First-principles data

When Pd₂CoNi (P-6m2) is calculated with EAM (force field) (remark: without LO-TO splitting), the highest zone-center phonon frequency is 255 cm⁻¹.
We ran PBEsol on rubidium chloride (Pm-3m) (biaxially strained by -0.5% in the (110) plane) (remark: without LO-TO splitting) and found that its highest zone-center phonon frequency is 107 cm⁻¹. When RbCl (Fm-3m) is measured, the highest zone-centre phonon is 118 cm⁻¹ (film, far-infrared transmission).
We ran r²SCAN on LiLaIn₆ (P4/mmm) (uniaxial strain ∥ [110]: +3%) (remark: doubtful: the k-mesh, or the interpolation on it, may be too coarse; without LO-TO splitting) and found that its highest zone-center phonon frequency is 216 cm⁻¹.
We ran r²SCAN on BaAlPb (P-6m2) (remark: without LO-TO splitting) and found that its highest zone-center phonon frequency is 278 cm⁻¹.
We ran PBE on potassium niobate (Pm-3m) (remark: without LO-TO splitting) and found that its highest zone-center phonon frequency is 467 cm⁻¹. Experiment gives KNbO3 (Pm-3m) a highest zone-centre phonon of 815 cm⁻¹ (cubic, 1180 K, LO3 mode, IR reflectance).
We ran SevenNet-l3i5 (machine-learned potential) on Bi₂RuFeO₆ (R3) (remark: without LO-TO splitting) and found that its highest zone-center phonon frequency is 529 cm⁻¹.
We ran PBEsol on NiCu2 (Fm-3m) (remark: without LO-TO splitting) and found that its highest zone-center phonon frequency is 270 cm⁻¹.
When 1T-niobium diselenide (biaxially strained by -0.5% in the (0001) plane) is calculated with GFN1-xTB (tight binding) (remark: without LO-TO splitting), the highest zone-center phonon frequency is 278 cm⁻¹.
We ran PET-OMat-S (machine-learned potential) on CsCl-type MgAg (remark: without LO-TO splitting) and found that its highest zone-center phonon frequency is 194 cm⁻¹.
We ran PET-MAD-S 1.6 (machine-learned potential) on NaCuSe (P4/nmm) (+2.4% uniaxial deformation along [110], cell otherwise fixed) (remark: without LO-TO splitting) and found that its highest zone-center phonon frequency is 184 cm⁻¹.
When LiCdC₁₂ (P6/mmm) is calculated with r²SCAN (remark: doubtful: it relaxed to a cell whose proportions differ from the given one's by over 8%; without LO-TO splitting), the highest zone-center phonon frequency is 1414 cm⁻¹.
We ran PBEsol on cubic perovskite strontium titanate (remark: without LO-TO splitting) and found that its highest zone-center phonon frequency is 533 cm⁻¹. In experiments on it, the highest zone-centre phonon is 544 cm⁻¹ (cubic perovskite, single crystal, 300 K, infrared ellipsometry).